| compound | space group | functional | result | expt. |
|---|---|---|---|---|
| rhombohedral V2Ru2Ge | R-3m | r2SCAN meta-GGA | V 3d partial density of states at the Fermi level per eV per V atom 0.64; Ru 4d partial density of states at the Fermi level per eV per Ru atom 0.41; Ge 4s partial density of states at the Fermi level per eV per Ge atom 0.011; Ge 4p partial density of states at the Fermi level per eV per Ge atom 0.033 | - |
| Ru2Rh5Pt2 | P-1 | r2SCAN meta-GGA | hyperbolic bandwidth 0.00 eV; ⟨ε2^inter⟩ (800–2500 nm) 110 | - |
| tetragonal Mg4Pd5Ga | P4/mmm | r2SCAN meta-GGA | imaginary part of the dielectric constant due to interband transitions at 0.5 eV 69; imaginary part of the dielectric constant due to interband transitions at 0.75 eV 26; imaginary part of the dielectric constant due to interband transitions at 1 eV 16; imaginary part of the dielectric constant due to interband transitions at 1.25 eV 9.8; imaginary part of the dielectric constant due to interband transitions at 1.5 eV 6.7; imaginary part of the dielectric constant due to interband transitions at 2 eV 7.3 | - |
| monoclinic Cs2KPmCl6 | P2_1/c | r²SCAN+rVV10 | enthalpy of formation -2.53 eV/atom | - |
| FeAgZn2 | R-3m | r2SCAN meta-GGA | hyperbolic bandwidth 0.00 eV; ⟨ε2^inter⟩ (800–2500 nm) 61 | - |
| Sr4GaON3 | Pbca | r2SCAN meta-GGA | volume per atom 17.7 Å^3/atom | volume 18.52 Å³/atom (150 K, diffraction) |
| hexagonal Y3PtGa3Sn2 | P-62m | r2SCAN meta-GGA | 4d-projected electron count per Y site in the occupied bands 2.1; centroid of the occupied Y 4d PDOS (EF = 0) -2.73 eV; 5d-projected electron count per Pt site in the occupied bands 8.9; centroid of the occupied Pt 5d PDOS (EF = 0) -4.15 eV; 4s-projected electron count per Ga site in the occupied bands 1.1; centroid of the occupied Ga 4s PDOS (EF = 0) -6.88 eV | - |
| hexagonal MgHf4InN2 | P-6m2 | r2SCAN meta-GGA | calculated fundamental gap including spin–orbit effects 0.00 eV | - |
| monoclinic Sr2CaUP4 | P2/m | HSE06 hybrid DFT | calculated Eg^dir 1.02 eV; calculated fundamental gap including spin–orbit effects 0.34 eV; calculated lowest direct energy gap with spin–orbit effects 0.79 eV | - |
| tetragonal NbCu3Zn2 | P4/mmm | r2SCAN meta-GGA | (ρλ)_max (worst transport axis) 17.7 ×10⁻¹⁶ Ω m² | - |
| monoclinic Rb4N2Br3 | C2/c | r²SCAN+rVV10 | Vzz at the N nucleus 9.81 ×10²¹ V/m²; N quadrupolar asymmetry parameter ηQ 0.01; absolute value of eQV_zz/h at the nitrogen nucleus 4.85 MHz; highest-frequency N NQR line 3.65 MHz | - |
| tetragonal ScMg2Rh | I4/mmm | r2SCAN meta-GGA | lightness (L*) 78; a* coordinate in CIELAB color space 4; CIE b* 5; CIELAB chroma C* 6 | - |